Cd5Se4Te (I4/mmm)
functional: PBEsol
calculated band gap: 0.00 eV
observed: CdSe0.8Te0.2 (alloy, P63mc): band gap = 1.56 eV (film, optical absorption)

SrNbPSe2 (P4/mmm)
functional: r2SCAN
density: 4.864 g/cm³
mean distance to the nearest neighbour: 2.689 Å
lattice constant a: 5.118 Å
lattice constant c: 4.816 Å
mean distance from the Se site to its 2 nearest neighbours: 2.559 Å

CuW9 (Cmmm)
functional: SCAN
density of states within about 0.2 eV of the Fermi level: 0.449 states/eV per atom

copper zinc silicon selenide (Cu2ZnSiSe4) (Pmn2_1), 2 GPa
functional: MS-PBEl
onset of strong absorption (10 per μm): 2.528 eV
reflectance at 589 nm: 28.25 %
refractive index at 589 nm: 3.250
extinction coefficient at 589 nm: 0.237
refractive index at 193 nm: 2.220
extinction coefficient at 193 nm: 2.092

Ti2MnPt2CoAl2 (P-4m2)
functional: PET-OMat-S (machine-learned potential)
elastic constant C44: 98.85 GPa
Poisson's ratio (Hill average): 0.315
longitudinal speed of sound in a polycrystal: 5.347 km/s
transverse speed of sound in a polycrystal: 2.782 km/s
elastic Debye temperature: 385.2 K

GaAl5As4Sb2 (P3m1), +5.4% shear strain between [0001] and [1-100]
functional: revTPSS
energy relative to the unstrained cell: 6.143 meV/atom
shear stress: 1.450 GPa

NbCu3Al2 (P63/mmc)
functional: PBEsol
density of states within about 0.4 eV of the Fermi level: 0.382 states/eV per atom
shear modulus (Hill average): 64.35 GPa
Young's modulus (Hill average): 169.3 GPa
elastic constant C11: 264.5 GPa
elastic constant C12: 125.9 GPa
elastic constant C13: 80.51 GPa

Hg2NCl (P6_3/mmc)
functional: HSE06
electron effective mass: 0.35 m_e

PdMn (P4/mmm), uniaxial strain ∥ [001]: +1.5%
functional: rSCAN
density of states within about 0.4 eV of the Fermi level: 0.380 states/eV per atom
largest spin moment on one atom: 4.018 μB
observed: unstrained PdMn (CuAuI type, P4/mmm): ordered moment = 4.4 μB (for Mn, 298 K, neutron diffraction)

copper(II) metaarsenite (CuAs2O4) (P4_2/mbc), (110) plane strained biaxially by -1.5%
functional: r2SCAN+D3(BJ)
strain normal to the (110) plane: 0.690 %

AlCrLu2O6 (P4/mmm)
functional: r2SCAN
remark: not the ground state
bulk modulus: 222 GPa

Al4Ni4Ru3FeMn4 (P-43m)
functional: MACE-MPA-0 (machine-learned potential)
volume: 12.7 Å³/atom